DFT results

DFT-LDA predicts that a 2D form of MoSeTe has an effective mass of electrons of 0.60 m_0.

r²SCAN predicts that PtPd (Fd-3m) has an atomic volume of 15 Å3/atom.

PBE+U predicts that MgSn3O4 (P4mm, no. 99) (P = 3 GPa) has a computed smallest direct gap of 1.141 eV.

DFT-LDA predicts that ordered Zr0.5Ti0.5Ge (Amm2, no. 38) (biaxially strained by -2% in the (001) plane) has a longest Zr–neighbour distance in the first coordination sphere of 3.274 Å and a strain perpendicular to the (001) plane of 2.238 %.

DFT-LDA gives YAl3O6 (R3, no. 146) (-3.6% uniaxial deformation along [0001], cell otherwise fixed) a mean nearest-neighbour distance of 1.872 Å, a shortest Y–neighbor distance in the first coordination shell of 2.115 Å and a longest Y–neighbour distance in the first coordination sphere of 2.115 Å.

PBE0 gives ordered Sn0.5Ge0.25Si0.25 (P-4m2, no. 115) (+1% uniaxial deformation along [110], cell otherwise fixed) a computed smallest direct gap of 1.133 eV.

r²SCAN predicts that GaAg (Pm-3m, no. 221) has a ΔEf of 0.1 eV atom⁻¹.

GGA-PBEsol predicts that Ti2Ru3Al3 (P-4m2) has an average DOS within approximately ±0.2 eV of the Fermi level of 0.501 states/eV per atom.

r2SCAN+D3(BJ)-ATM predicts that Zn2SSe (P-4m2) has a VRH shear modulus G of 32.76 GPa, a Hill Young's modulus EH of 85.60 GPa, a second-order elastic constant C11 of 126.6 GPa, a second-order elastic constant C12 of 34.38 GPa and a second-order elastic constant C13 of 60.32 GPa.

GGA-PBE predicts that moissanite-6H (SiC) (initial symmetry P63mc) has an atomic volume of 10 Å3/atom. In the lab, it shows a volume of 10.36 Å³/atom (6-layer polytype, diffraction).

GGA-PBE predicts that Ca4ZnO5 (I4/mmm, no. 139) (remark: without LO-TO splitting) has an ω_max(Γ) of 599 1/cm.

GGA-PBEsol gives PdCo2Ni (P21/m) a ΔEf of 0.0 eV atom⁻¹.